- MoSi2-type Au$_2$Al [I4/mmm], +1% isotropic strain within the (110) plane: EAM (force field) volume 17.6 Å³ per atom
- Ti$_2$Sn$_2$Te$_3$SSe$_4$ [P1]: HSE06 hybrid DFT volume 33.8 Å³ per atom
- ScGaAl [Pmma]: HISS volume 17.8 Å³ per atom
- HgMoO$_4$ (mercury(II) molybdate) [C2/c]: r2SCAN meta-GGA volume 13.8 Å³ per atom; vs measured: volume = 13.58 Å³/atom (diffraction)
- VW2 [C2/m]: r2SCAN meta-GGA volume 15.0 Å³ per atom
- Pd$_2$CuSn$_4$ [R$\bar{3}$m], +0.8% isotropic strain within the (10$\bar{1}$0) plane: HSE06 hybrid DFT volume 20.9 Å³ per atom
- YScCu$_2$Ga$_2$ [P$\bar{3}$m1]: SevenNet-0 (machine-learned potential) volume 17.8 Å³ per atom
- Tl$_4$SSe [C2/m]: DFT-LDA volume 28.6 Å³ per atom
- ScCu4Cd [F-43m], -2.4% biaxial strain in the (110) plane: DFT (PBEsol) volume 13.6 Å³ per atom
- MgRuRhSi [F-43m]: r2SCAN meta-GGA volume 13.1 Å³ per atom
- InGa3NAs3 [Pm]: DFT (PBEsol) volume 20.5 Å³ per atom
- Pt$_4$Se$_3$S [I$\bar{4}$2m]: r2SCAN meta-GGA volume 20.9 Å³ per atom
- In3Ga2N5 [I-4m2]: PET-OMAD-S (machine-learned potential) volume 13.8 Å³ per atom
- Ta$_2$AlW$_6$Ti$_3$ [Imm2]: HSE06 hybrid DFT volume 16.3 Å³ per atom
- Cu$_3$AsTe$_4$ [I$\bar{4}$2m]: DFT (PBEsol) volume 25.8 Å³ per atom
- SiI4 [I-42m]: PET-MAD-S 1.6+D3(BJ) (machine-learned potential) volume 42.1 Å³ per atom; vs measured: SiI4 (Pa-3): volume = 42.98 Å³/atom (diffraction)
- MgHg$_2$SSe$_2$ [Cmc2$_1$]: PET-OMat-S (machine-learned potential) volume 28.1 Å³ per atom
- trigonal Se [P3121]: rVV10 (remark: doubtful: it relaxed to a cell whose proportions differ from the given one's by over 8%) volume 26.8 Å³ per atom; vs measured: volume = 27.10 Å³/atom (diffraction)
- BeCd$_3$ZnTe$_5$ [R3m]: r2SCAN meta-GGA volume 31.3 Å³ per atom
- TiIr [Cmmm]: r2SCAN meta-GGA volume 14.8 Å³ per atom; vs measured: TiIr (P4/mmm): volume = 15.21 Å³/atom (diffraction)
- LaAg$_2$Si$_2$ [I4/mmm]: SOGGA11 volume 20.6 Å³ per atom; vs measured: volume = 19.63 Å³/atom (diffraction)
- Mg$_5$S$_3$SeTe [Imm2], external pressure of 1 GPa: r2SCAN meta-GGA volume 24.9 Å³ per atom
- TiAg [P$\bar{3}$m1], 4/4 superlattice: PET-OMat-S (machine-learned potential) volume 17.6 Å³ per atom; vs measured: TiAg (P4/mmm): volume = 17.17 Å³/atom (diffraction)
- Pb4SSeTe2 [Pm]: DFT-LDA volume 29.8 Å³ per atom
- Ag$_3$VTe$_4$ [P$\bar{4}$3m]: r2SCAN meta-GGA volume 32.9 Å³ per atom
- Ga$_2$Te$_3$ (gallium(III) telluride) [C2/m]: r2SCAN+D3(BJ) volume 31.6 Å³ per atom
- Mg$_2$STe [I$\bar{4}$2d]: r2SCAN meta-GGA volume 27.7 Å³ per atom
- BeCd2S3 [P-3m1]: r2SCAN meta-GGA volume 17.6 Å³ per atom
- Mo$_2$WB$_6$ [R$\bar{3}$m]: HSE06 hybrid DFT volume 8.7 Å³ per atom
- HfTaAl$_2$ [Cmmm]: SCAN volume 17.2 Å³ per atom
- Nb$_5$Pd [Cmmm], -1% isotropic strain within the (010) plane: r2SCAN+D3(BJ) volume 16.9 Å³ per atom
- Zr$_4$PdAg [Cmmm]: optB88-vdW volume 20.7 Å³ per atom